Simulation summary

Crystal, Symmetry, Case, lab value, Functional, Volume [Å³ per atom]
BaSr2Te3, P-3m1, -, -, r2SCAN, 39.8
ordered Ga0.25Al0.75As0.25Sb0.75, P3m1, +2.4% uniaxial strain parallel to [0001], -, PBEsol+D3(BJ), 27.1
KNa2Au3SbP, R3m, biaxially strained by +0.8% in the (0001) plane, -, PET-OMat-S (machine-learned potential), 26.0
ordered GaP0.4As0.4Sb0.2, R3m, biaxially strained by +1% in the (10-10) plane, -, PBEsol0+SOC, 22.6
BaSrCuAg, F-43m, -, -, MS2, 29.8
Al4B2As3Sb3, P3m1, -, -, r2SCAN, 23.1
InGa2AlN2As2, Pm, at 2 GPa, -, PBEsol, 16.9
Cs3NaTe, Pm-3m, -, -, PET-MAD-S 1.6 (machine-learned potential), 84.3
Cu2Ga3, P-3m1, +2.25% uniaxial strain parallel to [0001], -, r2SCAN, 15.1
Gd2In, P63/mmc, -, volume 28.57 Å³/atom (diffraction), PBEsol, 27.6
HfZrNiS4, Cm, biaxially strained by -1% in the (001) plane, -, HSE06, 18.9
NbV3Ni8, Immm, -, -, r2SCAN+SOC, 11.7
Ag2CdGeS3Se, Cm, -, -, LC-ωPBE, 23.2
YScIn2N4, C2/m, +2.4% biaxial strain in the (001) plane, -, MACE-MPA-0 (machine-learned potential), 13.4
KGeSb, P63mc, -, -, MACE-MPA-0 (machine-learned potential), 32.1
BaSrPdZn, R3m, -, -, HSEsol, 34.9